DFT results

Ta2VC3 (C2/c) by PBE -> N(E) within ~0.4 eV of EF 0.440 states/eV per atom
tungstenite (tungsten disulphide) (P63/mmc, no. 194) by GFN1-xTB (tight binding) -> mh* (harmonic average over directions) 0.640 m_e; vs experiment: WS2 (single layer, P63/mmc): hole mass 0.39 m_e (monolayer, film, 300 K, parabolic fit of ARPES bands)
GaAl3O6 (Cm, no. 8), uniaxial [001] strain of +1.6%, laterally clamped by PBE -> computed VBM–CBM gap 3.75 eV; vs experiment: GaAl3O6 (alloy, R-3c): band gap 7.88 eV (film, XPS energy-loss onset)
Cr3MnSi4 (R3, no. 146), +0.8% equibiaxial strain in (0001) by LDA -> lattice strain perpendicular to the (0001) planes -0.550 %
In2Ga3P4As (Imm2) by GFN1-xTB (tight binding) (remark: without LO-TO splitting) -> ω_max(Γ) 372 cm-1
ScAlN2 (R-3m) by PBE -> mh* (harmonic average over directions) 0.455 m_e
Sr2ZrTiO6 (I4/m, no. 87) by PBE -> ΔE relative to Pmm2 -20.53 meV/atom
Sc2Ge2S5 (P-3m1, no. 164) by r2SCAN -> conduction-band effective mass 0.43 m_e
DyCeFe2Si2 (P4mm, no. 99) by PBEsol -> net magnetization 0.80 Bohr magnetons per atom
TaNbMo2Ni12 (Pmm2, no. 25) by PBEsol -> N(E) within ~0.4 eV of EF 0.688 states/eV per atom
LuAgS2 (I41/amd, no. 141), +0.8% equibiaxial strain in (100) by HSE06@PBE -> computed direct gap Eg,dir 3.546 eV
BaSrZr2O6 (Fm-3m), +2.25% shear strain between [110] and [001] by PBEsol -> mean nearest-neighbor separation 2.244 Å, distance from oxygen to the closest atom in its first coordination shell 2.076 Å, largest O–ligand distance in the first coordination shell 2.077 Å
KNaZn2F6 (Fm-3m), -1.5% uniaxial strain along [001] by HSE06@PBE -> computed VBM–CBM gap 5.85 eV
Ag3Li3Ga2 (P-6m2, no. 187), cell parameters taken from Ag3Cu3Ga2 by PBEsol -> N(E) within ~0.2 eV of EF 0.322 states/eV per atom
AgInSTe (I212121, no. 24) by PBE+D3 -> mh* (harmonic average over directions) 0.164 m_e, modulus of rigidity (Hill average) 11.71 GPa, E_VRH 32.53 GPa
TiNF (F-43m) by PBEsol -> lowest q = 0 optical phonon frequency ν_opt (minus sign if imaginary) 171.2 cm-1, ε∞ (isotropic average) 10.68, polarization-averaged long-wavelength refractive index 3.267, refractive index difference ne − no 0.000
LiPd2Sn (Fm-3m) by MACE-MPA-0 (machine-learned potential) -> bulk modulus 94 GPa
WAs (I41md), on the lattice of TaAs by SCAN -> N(E) within ~0.2 eV of EF 0.618 states/eV per atom, average vF 4.144 10⁵ m/s
cubic SrTiO3 (Pm-3m), -0.5% uniaxial strain along [001] by PBEsol -> volume per atom 11.8 A^3/atom; vs experiment: unstrained SrTiO3 (Pm-3m): volume 11.91 Å³/atom (diffraction)
Zr2TiVSi4 (Pmm2, no. 25), at 9 gigapascals by r2SCAN -> N(E) within ~0.2 eV of EF 0.453 states/eV per atom
SiO2 (silicon dioxide) (C2, no. 5) by MACE-MPA-0 (machine-learned potential) -> volume per atom 17.5 A^3/atom; vs experiment: SiO2 (P3221): volume 12.58 Å³/atom (298 K, diffraction)
CoPd (P-6m2), +2.4% uniaxial strain along [11-20] by RPBE -> net magnetization 1.12 Bohr magnetons per atom; vs experiment: unstrained CoPd (Fm-3m): saturation moment per atom 1.16 μB (extrapolated to 0 K and infinite field, magnetic induction)
RuOS (Pmn21, no. 31) by SevenNet-l3i5 (machine-learned potential) -> bulk modulus 258 GPa
ScInAlN3 (P3m1, no. 156), +1.5% strain applied along the [11-20] axis by r2SCAN -> computed direct gap Eg,dir 2.186 eV